{"compound": "Ba2SbTaO6", "space_group": "Fm-3m", "method": "PW91", "theoretical VBM–CBM gap [eV]": 2.04}
{"compound": "Ta2TiC3", "space_group": "P-3m1", "method": "WC", "theoretical VBM–CBM gap [eV]": 0.00}
{"compound": "GaGe", "space_group": "I-4m2", "method": "r²SCAN", "theoretical VBM–CBM gap [eV]": 0.00}
{"compound": "rutile SnO2", "system": "+3.6% biaxial strain in the (001) plane", "observed": "unstrained SnO2 (P42/mnm): band gap = 3.6 eV (300 K, optical)", "method": "BLYP", "theoretical VBM–CBM gap [eV]": 0.00}